Computed values

PET-OMat-S (machine-learned potential) gives the (10-10) facet of CuNiSb$_2$ in P-3m1 (film 7.0 angstroms in thickness) a surface energy of 0.7 J/m².
AM05 predicts that metacinnabar (HgS) (remark: doubtful) has a shear modulus (Hill average) of 13.84 GPa, a Young's modulus (Hill average) of 38.45 GPa, an elastic constant C11 of 66.46 GPa, an elastic constant C12 of 53.47 GPa, an elastic constant C44 of 22.83 GPa and a Poisson's ratio (Hill average) of 0.389. In experiments on it, the C11 is 81.3 GPa (cubic), the C12 is 62.2 GPa (β, 300 K) and the C44 is 26.4 GPa (cubic).
MACE-MPA-0 (machine-learned potential) gives Fe$_2$MnNi$_9$ in P-3m1 (remark: without LO-TO splitting) a highest zone-center phonon frequency of 285 cm⁻¹.
PET-OMat-S (machine-learned potential) gives B$_2$CoFe in Pmn2$_1$ a lowest optical phonon at the zone centre (negative if imaginary) of 188.7 cm⁻¹.
GGA-PBEsol predicts that the (100) facet of AgCeSb$_2$ in P4/nmm (film 4.4 angstroms in thickness) has a surface energy of 1.0 J/m².
GGA-PBE gives iron-site platinum in B$_2$FeV in Amm2 (1/7 substitution) a substitution energy of 1.3 eV.
rev-vdW-DF2 gives niobium-site titanium in NbSe$_4$Y in P2/m (1/4 substitution) a density of states within about 0.4 eV of the Fermi level of 0.270 states/eV per atom.
GGA-PBE gives the (100) facet of β-AlGaO$_3$ in C2/m (film 17.9 angstroms in thickness) a mean distance to the nearest neighbour of 1.821 Å, a distance between the film's outermost nuclei of 15.96 Å and a shortest distance between two atoms of 1.768 Å.
GGA-PBE predicts that the (100) facet of O$_2$Ti-II in Pbcn (film 9.1 angstroms in thickness) has a calculated band gap of 2.5 eV. As measured, O2Ti (Pbcn) has a band gap of 3.18 eV (powder, nanostructure, valence-loss EELS and UV-VIS diffuse reflectance).
GGA-PBE predicts that GeN$_2$OSi in P2$_1$ has a density of 3.642 g/cm³, a mean distance to the nearest neighbour of 1.708 Å, a lattice constant a of 5.411 Å, a lattice constant b of 5.029 Å, a lattice constant c of 5.428 Å and a β of the conventional cell of 116.7 °.
HSE06 gives LaNdO$_3$ in P3m1 a net magnetic moment of 0.6 μB per atom.
HSE06 gives neutral germanium on the silicon site in GeO$_4$Si in P2$_1$/c (cell size N$_{atoms}$ = 36) a calculated widest gap near the Fermi level of 4.554 eV and a calculated gap between filled and empty levels of 4.554 eV.
GGA-PBE gives oxygen-site fluorine in rutile GeO$_2$ in P4$_2$/mnm (1/16 substitution) a substitution energy of 0.6 eV.
PET-MAD-S 1.6 (machine-learned potential) gives B20 AlPt in P2$_1$3 a volume of 15 Å³ per atom.
GGA-PBE predicts that AuSi$_3$Sr in I4mm has a density of states within about 0.4 eV of the Fermi level of 0.291 states/eV per atom.
HSE06+D3(BJ) gives beta-N$_4$Si$_3$ a calculated widest gap near the Fermi level of 5.745 eV and a calculated gap between filled and empty levels of 5.745 eV. Measurements on N4Si3 (amorphous) find a band gap of 5.0 eV (approximate value).
HSE06@PBE gives the (110) facet of chalcopyrite AgGaS$_2$ (film 4.0 angstroms in thickness) a calculated band gap of 3.6 eV. In experiments on bulk AgGaS2 (I-42d), the band gap is 2.7 eV.
non-SCC DFTB+LJ (tight binding) gives the (0001) facet of lonsdaleite (C) in P6$_3$/mmc (film thickness: 10.4 Å, termination: H) a calculated band gap of 8.1 eV. Measurements on C (diamond, Fd-3m) find a band gap of 5.47 eV (undoped).
PET-OMAD-S+D3(BJ) (machine-learned potential) predicts that BiBr$_6$Sb in R3 has a bulk modulus of 15 GPa.
GGA-PBE predicts that the (001) surface of Ti2MoSi6 in C222 (6.5 Å film) has a work function of 3.7 eV.
GGA-PBE gives the (111) facet of cubic F$_2$Sr in Fm-3m (film 13.5 angstroms in thickness) a mean distance to the nearest neighbour of 2.524 Å, a distance between the film's outermost nuclei of 11.80 Å and a shortest distance between two atoms of 2.517 Å.
HSE06@PBE predicts that the (010) surface of Cd3Se2S in Cmc21 (11.0 Å film) has an ionization potential of 6.4 eV.
r2SCAN+rVV10 predicts that Sn substituting for Ga (4-fold site) in inverse spinel MgGa2O4 in Imma (1 in 16) has a calculated widest gap near the Fermi level of 2.888 eV and a calculated gap between filled and empty levels of 0.000 eV.
SevenNet-0 (machine-learned potential) gives the (10-10) surface of GaF3 in R-3c (4.3 Å film) a surface energy of 0.3 J/m².
GGA-PBEsol gives the (10-10) facet of CrPtTe$_2$ in P-3m1 (film 10.9 angstroms in thickness) (remark: doubtful: the cells may differ in a second way, such as a distortion that only some of them made, so their differences needn't come from the stated change) a surface energy of 0.4 J/m².
GGA-PBE predicts that the (100) facet of GePd$_2$Si in Pmn2$_1$ (film 5.2 angstroms in thickness) has a mean distance to the nearest neighbour of 2.438 Å, a distance between the film's outermost nuclei of 3.363 Å and a shortest distance between two atoms of 2.391 Å.
r²SCAN predicts that Nb$_3$S$_4$ in P6$_3$/m has a lattice constant a of 9.628 Å and a lattice constant c of 3.397 Å. Measurements on it find a = 9.583, c = 3.376 Å (hexagonal).
AM05 predicts that a (111) thin film of Co (~8 Å thick, outermost Co replaced by Au) has a density of states within about 0.2 eV of the Fermi level of 0.422 states/eV per atom, a spin polarisation near the Fermi level of -35.06 % and a largest spin moment on one atom of 1.635 μB.
HSE06@PBE predicts that the (0001) facet of rhombohedral FOY (film 18.8 angstroms in thickness) has a calculated smallest direct gap of 6.610 eV. When bulk FOY (R-3m) is measured, the band gap is 7.2 eV (powder).
GGA-PBE gives aluminum-site silicon in AlCu$_2$GaS$_4$ in I-4 (1/4 substitution) a lattice constant a of 5.362 Å, a lattice constant c of 10.63 Å, a mean distance from the doped site to its 4 nearest neighbours of 2.306 Å and a change in volume per atom of 0.608 %.
HSE06@PBE predicts that neutral aluminum on the gallium site (site 2 of 2) in AlAs$_5$Ga$_2$In$_2$ in Cm (cell size N$_{atoms}$ = 30) has a calculated widest gap near the Fermi level of 1.056 eV and a calculated gap between filled and empty levels of 1.056 eV.
TPSS gives a neutral nitrogen vacancy in CNNbZr in P4/mmm (cell size N$_{atoms}$ = 32) a density of states within about 0.4 eV of the Fermi level of 0.370 states/eV per atom.